| compound | symmetry | measured | functional | result |
|---|---|---|---|---|
| hauerite (MnS2) | Pa-3 | - | HSEsol | isotropic shear modulus 39.3 GPa; aggregate Young's modulus 99.7 GPa; orientation-averaged Poisson's ratio 0.269; single-crystal elastic constant C11 130 GPa; single-crystal elastic constant C12 42.4 GPa; single-crystal elastic constant C13 42.4 GPa |
| D03 trimanganese silicide | - | ordered moment 0.19 μB (D0_3, for Mn, 4.2 K, B/D sites) | optB86b-vdW | local spin moment on Mn 2.06 μ_B |
| fluorite-type praseodymium dihydride | - | a = 5.491 Å (diffraction) | BEEF-vdW | cell length a 5.575 Å |
| antifluorite dipotassium telluride | - | volume 46.50 Å³/atom (diffraction) | revPBE+D3 | mean atomic volume 44.3 Å3/atom |